Computed values

## thortveitite-type scandium digermanate (C2/m), at 12 GPa
DFT (LDA) results
computed smallest direct gap: 4.759 eV

## NaHCl2 (Pnnm)
DFT-HSE06 results
computed smallest direct gap: 6.888 eV
hole mass (harmonic mean over directions): 1.482 m_e

## filled beta-cristobalite-type CsTaN2 (Fd-3m)
optB88-vdW results
computed smallest direct gap: 2.074 eV
measured: band gap = 2.2 eV (powder, diffuse reflectance)

## KNbN2 (Fd-3m)
mBEEF results
computed smallest direct gap: 2.035 eV

## alpha-quartz germanium oxide (P3_121), uniaxial strain ε = -3% along [0001]
DFT-PBEsol results
computed smallest direct gap: 3.423 eV
measured: unstrained GeO2 (hexagonal, quartz type, P3121): band gap = 6.6 eV

## monoclinic indium(II) selenide
GW (G0W0@HSE06) results
computed smallest direct gap: 2.148 eV
measured: InSe (hexagonal layered): smallest direct gap = 1.4 eV

## cobaltite (cobalt arsenide sulfide)
DFT-r2SCAN results
computed smallest direct gap: 1.381 eV

## rhombohedral Bi6TeO12 (R-3)
DFT-HSE06 results
computed smallest direct gap: 3.716 eV

## monoclinic ZrSnSSe3 (Cm), ε_biax = +0.8% in the (100) plane
HSE06+D3(BJ) results
remark: doubtful
computed smallest direct gap: 0.607 eV

## monoclinic Sn3Pb3S2Te4 (Pm), uniaxial strain ε = +1% along [100]
DFT-HSE06 results
computed smallest direct gap: 0.354 eV

## tetragonal Hf4Ni4TlInSb2 (I-4)
DFT-r2SCAN results
computed smallest direct gap: 0.419 eV

## monoclinic Hf2N2O (C2/m), ε_biax = -1% in the (001) plane
MS2 results
computed smallest direct gap: 2.376 eV

## orthorhombic Hf2SnGeO8 (Cmmm)
DD-RSH-CAM results
computed smallest direct gap: 4.942 eV

## orthorhombic K2SiAsP (Ima2), uniaxial strain ε = -2.4% along [001]
BEEF-vdW results
computed smallest direct gap: 1.652 eV

## tetragonal cadmium metatitanate (I4/mcm)
vdW-DF-C09 results
computed smallest direct gap: 1.856 eV
measured: CdTiO3 (Pnma): band gap = 2.8 eV (powder, diffuse reflectance)

## monoclinic Zr2HfS4Se2 (Cm), at the lattice parameters of Zr2TiS4Se2
rev-vdW-DF2 results
computed smallest direct gap: 0.658 eV